## orthorhombic Rb$_2$MgO$_2$ (Ibam)
HSE06 results
frequency of the lowest Γ-point optical mode (negative values denote imaginary frequencies): 49.77 1/cm

## tetragonal RuRh$_2$Ag (P4/mmm)
SCAN results
formation energy from the elements: 0.1 eV/atom

## orthorhombic copper germanate (Pmma)
r²SCAN results
remark: not the ground state
theoretical energy gap: 1.0 eV
experiment: optical gap 3.5 eV (roughly, at an unstated temperature, from the absorption edge)

## BaLuO6I (P312), +3% biaxial strain in the (0001) plane
GGA-PBEsol results
frequency of the lowest Γ-point optical mode (negative values denote imaginary frequencies): 78.56 1/cm

## Li2PbGeSe4 (I-42m)
vdW-DF3-opt2 results
cell volume per atom: 24 Å3/atom

## monoclinic CuSn$_2$GaO$_4$ (C2/m)
HSE12s results
theoretical minimum vertical band gap: 2.409 eV
directionally averaged hole effective mass (harmonic mean): 0.944 m₀
Voigt–Reuss–Hill shear modulus: 44.35 GPa
Young's modulus (Voigt–Reuss–Hill average): 109.1 GPa
Poisson's ratio (Voigt–Reuss–Hill average): 0.230
polycrystalline longitudinal elastic wave velocity v$_l$: 4.455 km s⁻¹

## trigonal Ba$_2$Cd$_2$O$_2$SeTe (P3m1)
GGA-PBEsol results
formation energy from the elements: -1.6 eV/atom

## LiMn3S4F2 (P-3m1), +2% uniaxial strain along [11-20], other dimensions held
r2SCAN+rVV10 results
magnetic moment: 1.2 μ_B/atom

## InGa3Sb2As2 (Amm2)
HISS results
cell volume per atom: 27 Å3/atom

## NbTaS3Se (P3m1)
LDA results
cell volume per atom: 18 Å3/atom

## orthorhombic germanium oxide (GeO$_2$) (Ama2)
r²SCAN results
remark: doubtful: two programs disagree under PBEsol
linear CTE α$_{avg}$ (300 K): 4.546 ppm/°C
experiment: GeO2 (amorphous): linear thermal expansion coefficient 7.7 10⁻⁶/K

## hexagonal LiCuGa$_2$O$_4$ (P$\bar{6}$m2)
WC results
cell volume per atom: 11 Å3/atom

## trigonal RaSr$_2$Se$_3$ (P$\bar{3}$m1), +2% equibiaxial strain in (11$\bar{2}$0), other strain components zero
GGA-PBEsol results
theoretical energy gap: 2.0 eV

## tetragonal YNbSi (P4/nmm)
LDA results
cell volume per atom: 20 Å3/atom

## monoclinic Sc$_2$InAl$_2$N$_5$ (C2/m)
r²SCAN results
cell volume per atom: 10 Å3/atom

## orthorhombic NbReMo$_2$Se$_8$ (Pmm2), ε$_{biax}$ = -1.5% in the (010) plane
r2SCAN+rVV10 results
cell volume per atom: 20 Å3/atom

## orthorhombic SrLa$_2$Al$_2$ (Cmmm)
mBEEF results
cell volume per atom: 35 Å3/atom

## AuAlS2 (C2/c), +1.5% biaxial strain in the (001) plane
HSE06 results
theoretical minimum vertical band gap: 2.080 eV

## hexagonal TiAg$_3$ (P6$_3$/mmc)
EAM (force field) results
remark: without LO-TO splitting
highest phonon wavenumber at q = 0 (without LO–TO splitting): 218 1/cm

## tetragonal TaPt$_2$Ni (I$\bar{4}$m2)
EAM (force field) results
incompressibility: 227 GPa

## hexagonal Zr$_5$CN$_4$ (P$\bar{6}$m2)
MACE-MPA-0 (machine-learned potential) results
Voigt–Reuss–Hill shear modulus: 82.51 GPa
Young's modulus (Voigt–Reuss–Hill average): 221.6 GPa
c$_{11}$: 421.4 GPa
c$_{12}$: 160.5 GPa
c$_{13}$: 104.3 GPa
c$_{33}$: 539.9 GPa

## CaPtGe (Imm2), at 3 GPa
r²SCAN results
cell volume per atom: 19 Å3/atom
experiment: CaPtGe (Pnma) at ambient pressure: volume 19.59 Å³/atom (diffraction)

## CuSiP2 (P-4m2)
GGA-PBEsol results
incompressibility: 105 GPa

## orthorhombic NbTiSi$_2$ (Pmn2$_1$)
GGA-PBEsol results
DOS near E$_F$ (about ±0.2 eV): 0.514 states/eV per atom
Voigt–Reuss–Hill shear modulus: 106.8 GPa
Young's modulus (Voigt–Reuss–Hill average): 266.8 GPa
Poisson's ratio (Voigt–Reuss–Hill average): 0.248
polycrystalline longitudinal elastic wave velocity v$_l$: 7.600 km s⁻¹
transverse acoustic velocity v$_T$ in polycrystalline form: 4.397 km s⁻¹